Ag3Cu [Pmm2, orthorhombic] | r2SCAN+D4 | average volume per atom: 15.7 Å³ per atom
PtAu [P4/nmm] | GGA-PBEsol | density of states within about 0.2 eV of the Fermi energy: 0.974 states/eV per atom | mean Fermi velocity ⟨v_F⟩: 3.841 10⁵ m/s | direction-averaged Drude plasma frequency: 5.873 eV | ω_p (basal plane): 6.340 eV | c-axis Drude plasma frequency: 4.807 eV | product of resistivity and electron mean free path, averaged over directions: 7.922 10⁻¹⁶ Ω m²
KTlPb2Cl6 [R3, rhombohedral] | r²SCAN | electron band mass: 0.99 mₑ
Y2CoPtC [P4/mmm, tetragonal] | PET-OMat-S (machine-learned potential) | minimum optical phonon frequency ω_min at the Γ point (imaginary modes negative): 35.36 cm⁻¹
HfZrZnIn [I4/mmm, tetragonal], under 15 GPa pressure | HSE | average volume per atom: 17.8 Å³ per atom
L12 MnNi3 [Pm-3m], -1% uniaxial strain along [110] | MEAM (force field) | average volume per atom: 11.2 Å³ per atom [expt.: unstrained MnNi3 (Pm-3m): volume = 11.60 Å³/atom (diffraction)]
Ca2Mg4SSe5 [P-1, triclinic] | PET-OMat-S+D3(BJ) (machine-learned potential) | transverse acoustic velocity v_T in polycrystalline form: 3.251 km s⁻¹ | Debye temperature (elastic): 386.5 K
Bi2SiO5 [Cmc2_1, orthorhombic], biaxial ε_∥ = -1%, (100) plane | GGA-PBEsol | minimum optical phonon frequency ω_min at the Γ point (imaginary modes negative): 60.46 cm⁻¹ | mean clamped-ion dielectric constant: 5.041 | directionally averaged long-wavelength refractive index: 2.245